First-principles data

Within r2SCAN meta-GGA, Fe5Ni2 (R-3m) is found to have an atomic volume of 12 A^3/atom.
monoclinic gallium(III) sulfide (Cc) was studied in HSEsol, where its calculated minimum direct energy gap equals 2.95 eV, its density equals 3.67 g/cm^3 and its formation energy with respect to competing phases equals -30 meV/atom. Experimentally, Ga2S3 (Cc) has a band gap of 3.05 eV (monoclinic, single crystal, 300 K, thermoreflectance) and a density of 3.7 g/cm³.
monoclinic Cr3Se4 (C2/m) was studied in r2SCAN+rVV10, where its calculated bandgap energy equals 0.0 eV.
Within derived from G0W0@HSE06, Pr2SnSi2Se8 (Cc) (remark: 4f levels left out) is found to have an E_g(G0W0) − E_g(HSE06) of 0.63 eV.
Within HSE06 hybrid DFT, ErIO (P4/nmm) (remark: 4f levels left out) is found to have a calculated bandgap energy of 4.3 eV.
Within r2SCAN+rVV10, Cd2SnSiP4 (I-4) is found to have a calculated minimum direct energy gap of 1.62 eV.
Mn3Fe13 intermetallic (Amm2) was studied in r2SCAN meta-GGA, where its modulus of elasticity in shear equals 64 GPa and its E-modulus equals 165 GPa.
Within r2SCAN meta-GGA, Zr6ZnSn intermetallic (P-6m2) is found to have a heat of formation of -0.3 eV/atom.
strontium nickel oxide (SrNi4O8) (R-3m) was studied in a test of r2SCAN+U's magnetic order (no splitting calculated) (remark: not an altermagnet), where its average altermagnetic spin splitting (HSE06) equals 0.000 eV.
Within HSE06 hybrid DFT, rutile cobalt(II) fluoride is found to have a heat of formation of -2.5 eV/atom. Experimentally, CoF2 (P42/mnm) has a formation enthalpy of -158 kcal/mol, or -2.28 eV/atom (298 K).
vanadium iron silicide (V12FeSi3) (Pmmm) was studied in r2SCAN meta-GGA, where its density equals 6.15 g/cm^3, its formation energy with respect to competing phases equals 3 meV/atom, its cohesive energy of the solid equals 5.07 eV/atom and its D(E_F) equals 0.91 per eV per atom.
Within r2SCAN meta-GGA, barium beryllium nitride (Ba2BeN2) (I4/mmm) is found to have an atomic volume of 20 A^3/atom.
samarium vanadium antimonide (SmVSb3) (Pbcm) was studied in DFT (PBEsol), where its density equals 7.99 g/cm^3, its formation energy with respect to competing phases equals -2 meV/atom and its D(E_F) equals 0.52 per eV per atom.
bismuth cobalt manganese oxide (Bi2CoMnO6) (C2/c) was studied in r2SCAN+U, where its site magnetic moment (max.) equals 2.75 μB, its μ_0M_s equals 0.59 T and its energy gain of the FM state over the most stable alternative spin configuration equals 7 meV per magnetic atom.
Within HSE06, with r2SCAN's spin-orbit correction, Ag3SbTe3 (R-3) is found to have a calculated absorber band gap in the cell of 0.86 eV.
Sc5Te3 (P63/mcm) was studied in r2SCAN meta-GGA, where its bulk modulus equals 74 GPa.
LiCa2C3H (P4/mbm) was studied in HSE06 hybrid DFT, where its calculated bandgap energy equals 2.0 eV.
Within a learned potential, quasi-harmonic to first order, on a structure that the potential relaxed and DFT didn't, half-Heusler AsIrZr is found to have a direction-averaged linear CTE at 300 K (MLIP) of 6.2 ppm/K, a mean linear thermal expansion coefficient from 300 to 1000 K predicted by a machine-learning potential of 6.5 ppm/K, a Grüneisen parameter γ at 300 K (MLIP) of 1.61, a thermal pressure coefficient αK_T at 300 K (MLIP) of 3.32 MPa/K, a linear thermal expansion coefficient along the a axis at 300 K from a machine-learning potential of 6.2 ppm/K and a MLIP-predicted axial thermal expansion coefficient α_b at 300 K of 6.2 ppm/K.
Within the RPA on formation and cohesion (on r2SCAN's orbitals), CaRu2GeN (Cmcm) is found to have an atomisation energy per atom within the random phase approximation (RPA) of 5.07 eV/atom and a RPA formation energy of -0.40 eV/atom.
Within r2SCAN meta-GGA, MgZr3Zn4 intermetallic (I4/mmm) is found to have a heat of formation of -0.3 eV/atom.
hexagonal antiperovskite Ba3SbN (P63/mmc) was studied in the RPA on the bulk modulus (on r2SCAN's orbitals), where its random phase approximation (RPA) bulk modulus B equals 31 GPa.
Within r2SCAN+rVV10, CaSb4Te7 (P-3m1) is found to have an atomic volume of 33 A^3/atom.
Within r2SCAN meta-GGA, TiV7 intermetallic (R-3m) is found to have a bulk modulus of 123 GPa.
Within r2SCAN meta-GGA, the (0 2 3) surface plane of tantalum nickel boride (Ta3NiB3) (Cmcm) (no spin) is found to have a surface energy γ of 3.6 J/m².